First-principles data

* ScHgGe [F-43m]: PET-MAD-S 1.6 (machine-learned potential) cell volume per atom 22.4 Å^3/atom
* trigonal Zr2TiO6 [P-3m1]: revPBE calculated minimum vertical band gap 2.043 eV
* cubic LiPtAl2 [Fm-3m]: WC cell volume per atom 13.9 Å^3/atom [measured: volume = 13.44 Å³/atom (diffraction)]
* In4TeSe2S [P3m1]: PBE+D3(BJ) E_f -0.44 eV atom⁻¹
* P, sheet: MS2 EA 4.00 eV
* monoclinic Cs2VMo3O12 [C2]: PBE+U maximum local spin moment 0.980 μB
* NaSbSeTe, two-dimensional (2D) nanosheet, ε = +2.4% along the shortest lattice translation, zero transverse strain: HSEsol calculated minimum vertical band gap 0.499 eV
* rhombohedral Mg2Zn3O5 [R-3m], under 6 GPa: DFT (r2SCAN) m_h* (harmonic average over directions) 1.232 m_0
* hexagonal gallium nitride [P63/mmc], under 4.5 GPa: DFT-LDA calculated minimum vertical band gap 1.900 eV [measured: GaN (P63mc) at ambient pressure: band gap = 3.4 eV (bulk)]
* cubic SrIrO3 [Pm-3m], fixed SrCoO3 cell: vdW-DF-C09 calculated bandgap 0.00 eV [measured: unstrained SrIrO3 (Pnma): band gap = 0 eV (a metal, no gap)]
* rhombohedral SnGeBi2Se5 [R3m]: rev-vdW-DF2 E_f -0.34 eV atom⁻¹
* orthorhombic SnSi3O8 [Fmm2]: DFT (PBE) a 5.474 Å, lattice constant b 13.10 Å, unit-cell edge length c 13.74 Å, ρ 2.231 g/cm3, mean nearest-neighbour distance 1.650 Å, shortest O–neighbor distance in the first coordination shell 1.613 Å
* monoclinic HfTiNbVN4 [P2/m]: DFT (r2SCAN) (remark: doubtful) DOS within ~0.2 eV of E_F 0.314 states/eV per atom, spin polarisation in the vicinity of the Fermi level -11.85 %, maximum local spin moment 1.886 μB
* rhombohedral Mg3Zn2O5 [R-3m], -4.5% biaxial strain parallel to (0001): DFT (r2SCAN) m_h* (harmonic average over directions) 1.169 m_0
* ferberite (iron tungstate), ISPIN = 1: DFT (PBE) a 4.430 Å, lattice constant b 5.589 Å, unit-cell edge length c 4.944 Å, ρ 8.238 g/cm3, mean nearest-neighbour distance 1.911 Å [measured: FeWO4 (P2/c): a = 4.742, b = 5.722, c = 4.971 Å (synchrotron powder XRD, on the paper's own axes); FeWO4 (ferberite, P2/c): density = 7.51 g/cm³]
* BaTeF6 [Fdd2], -2% uniaxial strain along [010]: HSE06@PBE calculated minimum vertical band gap 7.149 eV